DFT results

- Zn5S3Se2 (Cm): PBEsol lattice constant a 6.695 Å, lattice constant b 3.865 Å, lattice constant c 15.98 Å
- Ge3N4 (I-43d), In substituting for Ge, 1 in 12: PBE lattice constant a 6.951 Å, mean distance from the doped site to its 4 nearest neighbours 2.100 Å, change in volume per atom 3.416 %
- Sn2S3Se (Cm): r²SCAN+D3(BJ) lattice constant a 24.95 Å, lattice constant b 3.704 Å, lattice constant c 6.403 Å, β of the conventional cell 104.8 °
- MoN (molybdenum nitride) (P6_3/mmc), Sn dopant on a Mo site (site 2 of 2), 6.25% Sn: PBE lattice constant a 2.869 Å, lattice constant c 11.62 Å, mean distance from the doped site to its 6 nearest neighbours 2.394 Å, change in volume per atom 2.458 %
- HgZnTe2 (mercury zinc telluride) (P3m1), P dopant on a Te site (site 6 of 6), 16.7% P: PBE lattice constant a 4.351 Å, lattice constant c 22.50 Å, mean distance from the doped site to its 4 nearest neighbours 2.519 Å, change in volume per atom -6.557 %
- InGa2P3 (Imm2): PBEsol lattice constant a 3.938 Å, lattice constant b 11.83 Å, lattice constant c 5.592 Å, density 4.425 g/cm³, mean distance to the nearest neighbour 2.381 Å, shortest distance between two atoms 2.353 Å
- LuAuGe (lutetium gold germanide) (P6_3mc): PBE lattice constant a 4.444 Å, lattice constant c 7.170 Å, density 12.04 g/cm³, mean distance to the nearest neighbour 2.748 Å, shortest distance between two atoms 2.649 Å; vs experiment: a = 4.377, c = 7.117 Å (single crystal, 295 K, single-crystal X-ray diffraction)
- HfTi3O8 (hafnium titanium oxide) (Cmmm): PBEsol lattice constant a 6.567 Å, lattice constant b 6.609 Å, lattice constant c 6.042 Å
- intermetallic FePt2Hg (P4/mmm): PBE lattice constant a 2.879 Å, lattice constant c 7.770 Å
- intermetallic RbAu4In2 (I4/mcm), Sr dopant on a Rb site, 1 in 4: r2SCAN lattice constant a 8.862 Å, lattice constant c 8.375 Å, mean distance from the doped site to its 8 nearest neighbours 3.326 Å, change in volume per atom -0.987 %
- intermetallic CoAg, slab cut parallel to the (11-20) plane, about 8 Å thick ({110} on the underlying cubic axes): PBE lattice constant a 4.704 Å, lattice constant b 4.830 Å, mean distance to the nearest neighbour 2.507 Å, height between the outermost atoms 7.124 Å
- Cd3MnS4 (cadmium manganese sulfide) (I-42m): PBE lattice constant a 5.837 Å, lattice constant c 11.63 Å
- Ge2NCl (Pmn21): rev-vdW-DF2 lattice constant a 3.362 Å, lattice constant b 10.06 Å, lattice constant c 4.210 Å, density 4.540 g/cm³, mean distance to the nearest neighbour 2.151 Å, mean spacing of the layers 10.06 Å
- Ga2AlSbAs2 (Cm), Ge dopant on an As site (next to 1 Al and 3 Ga), 12.5% Ge: r2SCAN lattice constant a 13.70 Å, lattice constant b 4.102 Å, lattice constant c 5.846 Å, mean distance from the doped site to its 4 nearest neighbours 2.439 Å, change in volume per atom 0.068 %
- Sc5InN6 (scandium indium nitride) (Cmmm), O dopant on a N site (site 3 of 4), 1 in 12: PBE lattice constant a 4.547 Å, lattice constant b 13.61 Å, lattice constant c 4.564 Å, mean distance from the doped site to its 6 nearest neighbours 2.326 Å, change in volume per atom -0.311 %
- intermetallic RuAl (P4/mmm), Ga dopant on an Al site, under +3% of biaxial strain in the (001) plane, 12.5% Ga: PBEsol lattice constant a 3.065 Å, lattice constant c 2.900 Å, mean distance from the doped site to its 14 nearest neighbours 2.779 Å, change in volume per atom -0.036 %